{"compound": "Sc2NiB2", "space_group": "Pmmm", "method": "GGA-PBE", "magnetic moment [μB/atom]": 0.00}
{"compound": "V6CoSb", "space_group": "Pm-3", "method": "r²SCAN", "remark": "the magnetic order is undecided", "largest atomic magnetic moment [μ_B]": 1.52, "magnetisation μ0M [T]": 0.00, "spin polarization ratio at the Fermi energy (absolute value) [%]": 0.0, "energy change from FM to the most stable non-FM ordering [meV per magnetic atom]": -2}
{"compound": "lithium gallate", "space_group": "P3121", "method": "r²SCAN", "volume per atom [Å^3/atom]": 10.4, "lab value": "LiGaO2 (Pna21): volume = 10.75 Å³/atom (diffraction)"}
{"compound": "PtPb2", "space_group": "Fm-3m", "method": "r2SCAN+rVV10", "volume per atom [Å^3/atom]": 25.2}